- Cu2GeTeS2 [Imm2, #44], vanadium substituting for Cu: the study of a defect (r²SCAN, against HSE06's band edges) defect's formation energy in mid-gap, under the growth that favours it 1.88 eV
- (001) olivine ZnEr2S4 surface: r²SCAN+rVV10 surface energy 0.91 J/m²
- magnesium cadmium selenide MgCdSe2 [P-4m2, #115], As substituting for Se (As_Se): r²SCAN+rVV10, against HSE06's band edges defect's donor level, below the conduction-band bottom 2.15 eV, defect's acceptor level, above the valence-band top 1.04 eV, defect's deepest level, from the nearer band edge 1.04 eV, peak of the defect's emission 1.02 eV, defect's classical barrier to capture 0.60 eV
- (01-18) barium zirconium borate surface [R-3c, #167]: r2SCAN semilocal ionisation energy 6.49 eV, semilocal electron affinity 1.63 eV
- (010) NaSbBr4 surface [C2/c, #15]: r²SCAN+rVV10 ionization energy 6.91 eV
- barium magnesium gallium nitride BaMg2Ga2N4 [Cm, #8]: r2SCAN electronic permittivity by r2SCAN 5.79
- Mg7Ag16CaGe8O32 [I-4, #82]: r2SCAN volume 13.9 Å³ per atom
- Ta-Mo-Co compound Ta5Mo4Co [P4/mmm, #123]: r2SCAN formation energy -0.18 eV per atom
- cadmium beryllium selenide CdBe2Se3 [Cmc21, #36]: r2SCAN density 4.99 g/cm³, energy above competing phases 24 meV/atom, cohesive energy 3.57 eV/atom
- Sn16Zn15PdSb16P16 [P1, #1]: r²SCAN+rVV10 shear modulus 31 GPa, Young's modulus 79 GPa
- Sn2ZnCdCu4S8 [P-42m, #111]: r²SCAN+rVV10 density 4.75 g/cm³, energy above competing phases 11 meV/atom, cohesive energy 3.74 eV/atom
- TlAs [C2/m], (60-1) surface: RPBE surface energy 0.03 J/m²
- ZnTiN2 [P3m1]: HSE06 calculated least direct gap 2.49 eV
- iron silicide Fe13Si3 [Pm-3m, #221]: r2SCAN formation energy -0.15 eV per atom
- lithium cobalt germanide LiCo2Ge [Fm-3m, #225], H in an interstitial position (H_i): r2SCAN binding energy of one added H atom -0.52 eV, volume that one added H atom takes up 3.3 Å³, change of the cell's net moment with one H atom added 0.02 μB
- CdAg2SiSeS3 [Cm, #8]: HSE06 calculated least direct gap 2.00 eV
- Zr3BN [Cmcm]: r2SCAN shear modulus 93 GPa, Young's modulus 236 GPa
- Ba16HfSn7S32 [P1]: r²SCAN+rVV10 formation energy -1.77 eV per atom
- Hf3SnO8 [P2]: r2SCAN electronic permittivity by r2SCAN 4.31
- copper cadmium aluminum sulfide CuCd2AlS4 [I-4, #82]: r2SCAN bulk modulus 72 GPa
- tetragonal trirutile Ta2CrO6: r²SCAN+rVV10 formation energy -2.89 eV per atom
- TlI-type tin monosulfide: r²SCAN+rVV10 volume 23.9 Å³ per atom; vs measured: SnS (Pnma): volume 24.31 Å³/atom (diffraction)
- Hf27C18N10 [P3m1], no spin: r2SCAN density 12.78 g/cm³, cohesive energy 7.82 eV/atom, states at Fermi level 0.145 per eV per atom
- BaIn2Te4 [Cccm]: HSE06 calculated least direct gap 1.88 eV, calculated band gap with spin-orbit coupling 1.47 eV
- (100) A15 trimolybdenum silicide surface [Pm-3n, #223]: r²SCAN+rVV10 work function 4.45 eV
- rubidium nickel arsenide Rb2NiAs2 [Cmcm, #63]: r²SCANh formation energy -0.56 eV per atom
- Ag7CuP8O28 [C2, #5]: r2SCAN (remark: without LO-TO splitting) highest zone-center phonon 1141 cm⁻¹
- Mo-Al compound MoAl2 [Cmcm, #63], (010) surface plane: RPBE adsorption energy of H by RPBE -0.08 eV, adsorption energy of OH by RPBE -0.107 eV, adsorption energy of H less that of OH by RPBE 0.03 eV
- strontium aluminum silicide Sr3Al3Si2 [Cmcm, #63]: r2SCAN volume 26.8 Å³ per atom
- wurtzite GaN [P63mc]: derived from HSE06, and from the study of doping limits (r²SCAN, against HSE06's band edges) span between the two doping limits 4.28 eV
- scandium tin nitride Sc4Sn2N [I4/mmm, #139], (001) surface plane: r2SCAN adsorption energy of whole CH4 in r2SCAN -0.18 eV
- Ti-Co compound Ti2Co7 [Fmmm, #69], (133) surface plane: r2SCAN surface energy 2.38 J/m²